When LiMnC2O6 in #13 is calculated with r2SCAN+U, the maximum local moment m_max is 3.43 μ_B, the μ0M is 0.00 T and the energy of the lowest non-ferromagnetic order relative to the ferromagnetic state is -6 meV per magnetic atom.
In experiments on EuFe2P2 (I4/mmm), the net moment is 1.34 μB/atom (roughly, at 2 K, by magnetisation, on a polycrystal). We ran GGA-PBE on EuFe2P2 in I4/mmm and found that its maximum local moment m_max is 6.66 μ_B, its μ0M is 1.03 T, its abs((N_↑ − N_↓)/(N_↑ + N_↓)) at EF is 36 % and its energy of the lowest non-ferromagnetic order relative to the ferromagnetic state is 10 meV per magnetic atom.
We ran r²SCAN on MoTaSr2O6 in #12 and found that its maximum local moment m_max is 1.49 μ_B, its μ0M is 0.00 T and its energy of the lowest non-ferromagnetic order relative to the ferromagnetic state is -103 meV per magnetic atom.
We ran r²SCAN on Al8Mn9Ce2 in #166 and found that its maximum local moment m_max is 3.55 μ_B, its μ0M is 0.37 T and its abs((N_↑ − N_↓)/(N_↑ + N_↓)) at EF is 41 %.
We ran r2SCAN+U on MnCrO4H in #4 and found that its maximum local moment m_max is 2.57 μ_B, its μ0M is 0.00 T and its energy of the lowest non-ferromagnetic order relative to the ferromagnetic state is -11 meV per magnetic atom.
When 3R-CrAgO2 is calculated with r2SCAN+U, the maximum local moment m_max is 2.47 μ_B, the μ0M is 0.00 T and the energy of the lowest non-ferromagnetic order relative to the ferromagnetic state is -3.6 meV per magnetic atom.
We ran r2SCAN+rVV10 on RuRbO2F2 in #123 and found that its maximum local moment m_max is 0.71 μ_B, its μ0M is 0.00 T, its abs((N_↑ − N_↓)/(N_↑ + N_↓)) at EF is 0.0 % and its energy of the lowest non-ferromagnetic order relative to the ferromagnetic state is -20 meV per magnetic atom.
We ran r²SCAN on NiCs2O3 in #12 and found that its maximum local moment m_max is 1.86 μ_B, its μ0M is 0.00 T and its energy of the lowest non-ferromagnetic order relative to the ferromagnetic state is -5.1 meV per magnetic atom.
When NiPuO2(OH)4·2H2O in #79 is calculated with r2SCAN+rVV10, the maximum local moment m_max is 1.96 μ_B, the μ0M is 0.33 T and the energy of the lowest non-ferromagnetic order relative to the ferromagnetic state is 16 meV per magnetic atom.
We ran r2SCAN+U+rVV10 on Fe2OBr4 in #12 and found that its maximum local moment m_max is 3.47 μ_B, its μ0M is 0.00 T and its energy of the lowest non-ferromagnetic order relative to the ferromagnetic state is -230 meV per magnetic atom.
When Nb3LaO6 in #71 is calculated with r²SCAN, the maximum local moment m_max is 0.27 μ_B, the μ0M is 0.09 T, the abs((N_↑ − N_↓)/(N_↑ + N_↓)) at EF is 86 % and the energy of the lowest non-ferromagnetic order relative to the ferromagnetic state is 4.4 meV per magnetic atom.
When NiCsO2 in #46 is calculated with r2SCAN+rVV10, the maximum local moment m_max is 1.61 μ_B, the μ0M is 0.00 T and the energy of the lowest non-ferromagnetic order relative to the ferromagnetic state is -335.3 meV per magnetic atom.
We ran HSE06+D3 on orthorhombic VBaS3 and found that its maximum local moment m_max is 0.91 μ_B and its μ0M is 0.00 T.
We ran GGA-PBE on Mn3Ba2O8 in #12 and found that its maximum local moment m_max is 2.39 μ_B, its μ0M is 0.00 T and its energy of the lowest non-ferromagnetic order relative to the ferromagnetic state is -50 meV per magnetic atom.
When MnSb2Te4 in #166 is calculated with r²SCAN, the maximum local moment m_max is 4.45 μ_B, the μ0M is 0.00 T and the energy of the lowest non-ferromagnetic order relative to the ferromagnetic state is -3 meV per magnetic atom.
We ran r2SCAN+rVV10 on MoI3 in #189 and found that its maximum local moment m_max is 2.05 μ_B, its μ0M is 0.00 T and its energy of the lowest non-ferromagnetic order relative to the ferromagnetic state is -525.1 meV per magnetic atom.